InLiH2F2 (R3m); optB88-vdW; reciprocal of the direction-averaged inverse hole effective mass: 0.896 m_0
As₆B₃Ga₂In (P3m1); rev-vdW-DF2; ΔE_f: 0.23 eV atom⁻¹
Al2O3 (R3m); GW (G0W0@PBE); calculated E_gap: 6.59 eV [experiment: Al2O3 (α, R-3c): band gap 8.8 eV (direct)]
half-Heusler RuSbV; LDA+SOC; bulk modulus K: 189 GPa
wurtzite CdSe (P63mc); PBE0; calculated E_gap: 2.09 eV [experiment: band gap 1.8 eV (hexagonal)]
Mo₂Se₇TeW₂ (P3m1); LDA; calculated E_gap: 0.57 eV
β-tridymite O₂Si, -1.2% [112̄0] uniaxial strain; PBEsol; V/N: 17.3 Å^3/atom [experiment: unstrained O2Si (P63/mmc): volume 15.23 Å³/atom (diffraction)]
GaNbO₄ (P2₁/c); PBEsol; calculated E_gap: 1.96 eV
LiIn (R-3m); PBE+D3; V/N: 20.9 Å^3/atom [experiment: LiIn (Fd-3m): volume 19.53 Å³/atom (diffraction)]
Bi₂CaMg₂ (P3̄m1); PBEsol; lowest q = 0 optical phonon frequency ν_opt (minus sign if imaginary): 57.51 cm⁻¹
As₃Mn₄Na₄P (P4mm), +0.8% isotropic strain within the (100) plane; PBEsol; cell length c: 14.06 angstrom; ρ: 4.183 g/cc; mean NN distance: 2.634 angstrom; minimum distance from Na to its nearest neighbors: 3.021 angstrom; longest Na–neighbour distance in the first coordination sphere: 3.519 angstrom; lattice strain perpendicular to the (100) planes: -0.328 %
Mo₂N₃W (P3̄m1), +1% isotropic strain within the (0001) plane; PET-OMAD-S (machine-learned potential); strain energy per atom: 3.605 meV per atom; average in-plane stress (tensile positive): 5.806 GPa
AlAs₃Ga₅Sb₃ (R3); r²SCAN; density of states within about 0.4 eV of the Fermi energy: 0.022 states/eV per atom
ordered Zr₀.₈Hf₀.₂O₂ (Immm), under 12 GPa; r²SCAN; longest Zr–neighbour distance in the first coordination sphere: 2.174 angstrom; ΔV/V_0: -4.142 %
Al₂As₂InP (Imm2); PBE; lowest q = 0 optical phonon frequency ν_opt (minus sign if imaginary): 75.85 cm⁻¹
CaF2-type NiSi₂, +1% [111] uniaxial strain; GFN1-xTB (tight binding) (remark: without LO-TO splitting); highest phonon wavenumber at q = 0 (without LO–TO splitting): 193 cm⁻¹
Fe5Ni3 (Im-3m); MEAM (force field); V/N: 11.6 Å^3/atom
ordered HfSe₁.₅S₀.₅, two-dimensional crystal, -1.6% uniaxial strain along the shortest lattice vector; PBEsol; E_vac − E_CBM: 5.13 eV
NaH2N (I-4), at 2 GPa; r²SCAN; CBM effective mass: 0.48 m_0
Ti2SiGe (P-6m2), -2.4% biaxial strain in the (0001) plane; PBEsol; lowest q = 0 optical phonon frequency ν_opt (minus sign if imaginary): 170.8 cm⁻¹
WSeTe (P-6m2); r²SCAN+D3(BJ); bulk modulus K: 48 GPa
AlBi₂FeO₆ (R3), sheared by +4.5% between the [11̄00] and [0001] axes; SCAN; net spin moment: 0.50 μ_B/atom
ordered GeSe₀.₅Te₀.₅, two-dimensional crystal, ε_biax = +2% in plane; HSE06@PBE; E_vac − E_CBM: 3.52 eV
Hf₂Se₄Te₂Zr (C2/m), +3% isotropic strain within the (100) plane; PBE+D3(BJ); V/N: 27.2 Å^3/atom